MgCdS₂ (space group #8) by LDA → average volume per atom 23.4 Å^3/atom
PtF₃ (space group #167) by HSE06 (remark: doubtful: it relaxed to a cell whose proportions differ from the given one's by over 8%) → average volume per atom 15.5 Å^3/atom
Ta₂Nb₂CN (space group #164) by HSE06 → electronic DOS in a window of about ±0.2 eV centered on the Fermi energy 0.307 states/eV per atom, modulus of rigidity (Hill average) 141.4 GPa, VRH Young's modulus 361.4 GPa, elastic constant C11 476.7 GPa, elastic constant C12 157.2 GPa, elastic constant C13 171.6 GPa
BeAg₂Br₄ (space group #121) by rSCAN → average volume per atom 29.4 Å^3/atom
ferroelectric LiTaO₃, +1.5% strain applied along the [0001] axis by PBEsol → minimum optical phonon frequency ω_min at the Γ point (imaginary modes negative) 139.2 cm-1, orientation-averaged phonon thermal conductivity at 300 K 5.832 W m-1 K-1, phonon thermal conductivity κph in the plane normal to c at 300 K 5.090 W m-1 K-1, isotopically pure lattice thermal conductivity κ_pure at 300 K, averaged over x, y and z 5.842 W m-1 K-1; vs experiment: unstrained LiTaO3 (R3c): thermal conductivity = 4.2 W/(m K) (single crystal)
AgCoZnGa (space group #216) by HSE03 → calculated Eg 0.00 eV
Mg4SSeTe2 (space group P3m1) by r2SCAN → heat of formation -1.27 eV atom⁻¹
Cu₃AlGa₂O₆ (space group #12) by MACE-MPA-0 (machine-learned potential) (remark: without LO-TO splitting) → ω_max(Γ) 652 cm-1
geversite (PtSb₂) by N12 → average volume per atom 22.2 Å^3/atom; vs experiment: volume = 22.28 Å³/atom (diffraction)
La₃In₂Al (space group #164) by optPBE-vdW → electronic DOS in a window of about ±0.2 eV centered on the Fermi energy 0.544 states/eV per atom
AgCu₂Sn₂ (space group #187) by SOGGA → heat of formation 0.17 eV atom⁻¹
CaPbMo₂O₈ (space group #82) by PET-MAD-S 1.6 (machine-learned potential) → B0 76 GPa
NaInI₄ (space group #82) by r2SCAN (remark: without LO-TO splitting) → ω_max(Γ) 183 cm-1
ScInAl2O6 (space group P-3m1) by mBEEF → hole conductivity effective mass (directional harmonic mean) 1.651 mₑ
InAl₄P₅ (space group #44) by r2SCAN → heat of formation -0.67 eV atom⁻¹
YZrNi₄Al₂ (space group #187) by HSE06 → elastic constant C33 176.7 GPa, elastic constant C44 37.52 GPa, isotropic Poisson ratio (VRH) 0.328, aggregate compressional wave velocity VP 5.452 km/s, aggregate shear-wave velocity VS 2.757 km/s, θD from elastic constants 370.2 K